Calculations on the (100) surface of tetragonal CaFeCoAs2 [I-4m2] (film thickness 3.9 Å) with PW91 (remark: doubtful) yield a work function of 4.58 eV.
With HSE06@PBE, we obtain for monoclinic Ba2LaNbO6 [C2/m] a calculated band gap Eg of 4.98 eV.
With r2SCAN+D3(BJ), we obtain for monoclinic VBrCl [Cm] a maximum site-projected spin moment of 2.422 μB.
With PBE+D3(BJ), we obtain for a sheet of rhombohedral dibismuth triselenide [R-3m] (N = 2 layers) a me* of 0.10 m_e.
Calculations on a sheet of BiTaSe4 [Cm] (2 layers) with DFT (LDA) yield a work function of 5.64 eV.
Calculations on a neutral vacant Te site (VTe) (site 1 of 4) in monoclinic ordered Sn0.2Ge0.8S0.2Te0.8 [Cm] (30-site supercell) with PBE0 (remark: doubtful) yield a calculated largest gap near EF of 0.667 eV.
With DFT-PBEsol, we obtain for the (10-10) surface of wurtzite cuprous hydride (film thickness 9.8 Å) a surface energy of 0.57 J/m^2.
With DFT-PBE, we obtain for the (100) surface of epsilon-dititanium nitride (film thickness 4.9 Å) a work function of 3.09 eV.
Calculations on orthorhombic tungsten monophosphide with DFT-PBEsol yield a V/N of 14.3 Å3/atom. Measurements on it find a volume of 14.39 Å³/atom (diffraction).
Calculations on the (11-20) surface of rhombohedral ordered In0.25Ga0.5Al0.25As [R3m] (film thickness 6.2 Å) with PET-OMAD-S (machine-learned potential) yield a surface energy of 0.63 J/m^2.
Calculations on orthorhombic WCoIr [Imma] with DFT-r2SCAN (remark: doubtful) yield a V/N of 13.7 Å3/atom.
With revPBE, we obtain for the (100) surface of tetragonal CuAuSn [I4/mmm] (film thickness 8.1 Å) (remark: doubtful: the k-mesh, or the interpolation on it, may be too coarse) a N(E) within ~0.2 eV of EF of 0.319 states/eV per atom.
With vdW-DF2, we obtain for monoclinic Ni3Cl5Br [Cm] (remark: doubtful) a hole effective mass mh* harmonically averaged over directions of 1.242 m_e.
Calculations on orthorhombic WZrMo2Se8 [Pmm2] with GFN1-xTB (tight binding) (remark: doubtful: it relaxed to a cell whose proportions differ from the given one's by over 8%) yield a bulk elastic modulus of 45 GPa.
Calculations on rhombohedral Li4TaBiNbVO12 [R3] with MACE-MPA-0 (machine-learned potential) yield a bulk elastic modulus of 100 GPa.
With PBE+D3(BJ), we obtain for a neutral Si-on-In antisite (SiIn) in monoclinic indium pyrosilicate [C2/m] (33-atom supercell, elemental reference states) (remark: doubtful: it includes the strain energy of another functional's geometry) a defect formation energy of 0.17 eV.
Calculations on the (11-20) surface of InGaN2 [P3m1] (5.0 Å film) with DFT-PBEsol yield an ionization energy of 5.34 eV.
Calculations on tetragonal ordered Zr0.5Ti0.5O2 [I4_1md] with DFT-PBE yield a mean electronic dielectric constant ε∞ of 6.356, a direction-averaged n(0) of 2.521 and a Δn (ne − no) of 0.188. In experiments on Zr0.5Ti0.5O2 (Pbcn), the refractive index is 2.2 (film, at 500 nm).
Calculations on a neutral vacant Al site (VAl) (site 1 of 2) in orthorhombic ordered Sc0.625Al0.375N [Cmm2] (32-site supercell) with LAK (remark: doubtful: the moment doesn't fit the electron count, so bands are partly filled on this k-mesh) yield a net magnetic moment of the simulation cell (spin only) of 1.939 μB and a maximum site-projected spin moment of 0.225 μB.
Calculations on a substitutional Se impurity at the Br site (SeBr) in B2 potassium bromide (1/16 substitution) with DFT-r2SCAN yield a net magnetic moment of the simulation cell (spin only) of 1 μB and a maximum site-projected spin moment of 0.458 μB.
Calculations on a neutral vacant P site (VP) in orthorhombic ordered In0.75Ga0.25P0.25Sb0.75 [Amm2] (32-atom supercell, elemental reference states) with DFT (LDA) (remark: doubtful: it includes the strain energy of another functional's geometry) yield a defect formation energy of 2.38 eV.
Calculations on the (0001) surface of Ga [R-3m] (6.1 Å film) with rev-vdW-DF2 (remark: doubtful) yield a work function of 4.12 eV. Experiment gives Ga (Cmce) a work function of 4.36 eV.
With DFT-PBEsol, we obtain for the (100) surface of tetragonal ordered PbS0.4Se0.4Te0.2 [I4mm] (film thickness 8.6 Å) an ionization energy of 4.52 eV.
Calculations on the (100) surface of tetragonal TiVO4 [I-4m2] (film thickness 7.5 Å) with DFT-PBEsol yield a total magnetic moment per atom of 0.13 μ_B/atom.
With LAK, we obtain for the (11-20) surface of rhombohedral ordered SnS0.5Se0.5 [R-3m] (film thickness 8.3 Å) an ionization energy of 4.61 eV.
Calculations on a substitutional Pb impurity at the Sb site (PbSb) in tetragonal TlSbO2 [P4mm] (biaxially strained by -2.25% in the ordered crystal's own (001) plane, 1 out of 8) with rev-vdW-DF2 yield a calculated largest gap near EF of 0.997 eV and a calculated HOMO-LUMO gap of 0.000 eV.
Calculations on the (001) surface of Ta2NbSi6 [C222] (6.6 Å film) with DFT-PBEsol yield a surface energy of 2.62 J/m^2.
Calculations on a (001) film of hafnium(IV) carbide (approx. thickness 12 Å, W instead of the outermost Hf) with DFT-PBEsol yield a N(E) within ~0.2 eV of EF of 0.535 states/eV per atom.
With DFT-PBE, we obtain for the (010) surface of orthorhombic ordered W0.5Mo0.5GeSi [Cmmm] (film thickness 4.0 Å) a surface energy of 1.74 J/m^2.
Calculations on a neutral vacant Se site (VSe) (site 2 of 4) in monoclinic ordered Ta0.25Nb0.75Se2 [P2/m] (24-atom supercell, elemental reference states) with DFT-r2SCAN yield a defect formation energy of 2.57 eV.
Calculations on a substitutional Hg impurity at the Ga site (HgGa) (site 2 of 2) in tetragonal ordered Ga0.75Al0.25As [P-4m2] (doped at 1 in 12, biaxially strained by +1% in the (001) plane) with AM05 (remark: doubtful) yield a net magnetic moment of the simulation cell (spin only) of 0.000 μB and a maximum site-projected spin moment of 0.000 μB.
With rev-vdW-DF2, we obtain for a sheet of orthorhombic lead monoselenide [Cmcm] (N = 2 layers) a mean nearest-neighbour (NN) spacing of 2.830 angstrom, a distance between the outermost atomic planes of 8.851 angstrom and a mean interlayer distance of 6.013 angstrom.